Simulation summary

formula, space group, system, functional, remark, electron-phonon resistivity at 300 K [micro-ohm cm], experimental value
Al3Ag, I4/mmm, -, DFT (r2SCAN), -, 6, -
WGeSi, P4/nmm, -, DFT (PBEsol), -, 16, -
hexagonal close-packed osmium, -, under +1.5% shear between [0001] and [1-100], DFT (PBEsol), -, 7, "unstrained Os (P63/mmc): resistivity 8.1 μΩ cm (polycrystal, 273 K, handbook value)"
Hf2Si (dihafnium silicide), I4/mcm, -, DFT (PBEsol), doubtful, 23, -
B2 RuTi, Pm-3m, +0.5% (001) biaxial strain, DFT (PBEsol), -, 5, -
Al3NiPtIr, P4mm, -, DFT (r2SCAN), -, 13, -
fcc Ca, Fm-3m, -, DFT (r2SCAN), -, 6, "resistivity 3.36 μΩ cm (polycrystal, 293 K, handbook value)"
Nb2Ti, P-3m1, using the TiW2 cell parameters, DFT (PBEsol), -, 40, -
ZrHfGeSi, P4/mmm, -, DFT (r2SCAN), -, 33, -
V2Ta Laves phase, Fd-3m, +2% (001) biaxial strain, DFT (PBEsol), -, 83, -